Simulation summary

- M'-YTaO4 (P2/c), (010) surface, 5.5 Å film: PBE0@PBE calculated smallest direct gap 7.317 eV; vs observed: bulk YTaO4 (C2/c): optical gap 5.0 eV (single crystal, absorption edge from Tauc plots of polarized transmittance)
- monoclinic SnSSe (Cm): PBEsol+D3(BJ) (remark: doubtful: the k-points may have missed a band edge, or a crossing of bands) calculated smallest direct gap 0.532 eV
- HfSiTe4 (Cmc21): LAK calculated smallest direct gap 0.852 eV
- zircon-type VYO₄, (110) face, 10.1 Å film: PBEsol calculated smallest direct gap 2.729 eV; vs observed: bulk VYO4 (zircon, I41/amd): band gap 3.8 eV (single crystal, optical absorption and reflectance)
- Si-XII: LAK calculated smallest direct gap 1.165 eV; vs observed: Si (Fd-3m): smallest direct gap 3.4 eV (300 K)
- KF, film with its surfaces parallel to the (110) planes, about 11 Å thick: HSE06 calculated smallest direct gap 6.221 eV
- orthorhombic PtBa₂H₆ (Cmce), (110) face, 10.9 Å film: HSE06 calculated smallest direct gap 2.931 eV
- 2H-SnS₂ (P3̄m1), two-dimensional (2D) nanosheet, 3 layers: HSE03 calculated smallest direct gap 2.362 eV; vs observed: bulk SnS2 (CdI2 type (C6), P-3m1): smallest direct gap 2.88 eV (direct transition, optical absorption)
- orthorhombic SnPbS₂ (Pmc2₁): HSE06@PBE calculated smallest direct gap 1.657 eV
- trigonal ordered Mg₀.₅Zn₀.₅O (P3m1), (112̄0) face, 8.2 Å film: PBE calculated smallest direct gap 1.971 eV; vs observed: Mg0.5Zn0.5O (alloy, P63mc): band gap 4.5 eV (film)
- orthorhombic MgSiN₂ (Pna2₁), (100) face, 13.2 Å film: PBE+D3 calculated smallest direct gap 2.406 eV; vs observed: MgSiN2 (Pna21): smallest direct gap 6.35 eV (film, optical transmittance)
- Ga2AlAs3 (Imm2): GLLB-SC calculated smallest direct gap 1.630 eV
- alpha-NaS, (101̄0) face, 4.4 Å film: PBE0@PBE calculated smallest direct gap 3.076 eV
- rhombohedral B₂NP (R3m), (112̄0) face, 13.0 Å film: r2SCAN (remark: doubtful: the gap is so narrow that the bands may be crossed or inverted) calculated smallest direct gap 0.750 eV
- monoclinic In₃Se₂S (Cm), two-dimensional (2D) nanosheet, 1 layer: HSE06@PBE calculated smallest direct gap 2.544 eV
- rutile GeO₂, (100) face, 6.6 Å film: HSE03 calculated smallest direct gap 3.965 eV; vs observed: bulk GeO2 (rutile, P42/mnm): band gap 4.68 eV (10 K, optical absorption)
- hexagonal SnNaN (P6₃mc), (112̄0) face, 10.0 Å film: r2SCAN+D3(BJ) calculated smallest direct gap 0.871 eV
- 3R-ZrCl₂, two-dimensional (2D) nanosheet, 3 layers: HSE06@PBE calculated smallest direct gap 2.079 eV
- beta-Ge3N4 (P63/m), (0001) surface, 4.7 Å film: HSE06@PBE calculated smallest direct gap 1.279 eV
- monoclinic ordered Ge₀.₅Si₀.₅O₂ (P2₁/c): HSE06@PBE calculated smallest direct gap 4.958 eV
- In2O3 (C2/m), (100) surface, 6.4 Å film: PBE calculated smallest direct gap 1.082 eV; vs observed: bulk In2O3 (bixbyite, Ia-3): band gap 2.9 eV
- monoclinic BiSbSeTe₂ (C2/m), two-dimensional (2D) nanosheet, 2 layers: HSE06@PBE calculated smallest direct gap 0.755 eV
- monoclinic Sn₂ZrS₆ (C2/m), two-dimensional (2D) nanosheet, 2 layers: PBE+D3(BJ) calculated smallest direct gap 1.278 eV
- orthorhombic GeS, two-dimensional (2D) nanosheet, 2 layers: LDA calculated smallest direct gap 1.376 eV; vs observed: bulk GeS (Pnma): smallest direct gap 1.6 eV (single crystal, room-temperature absorption)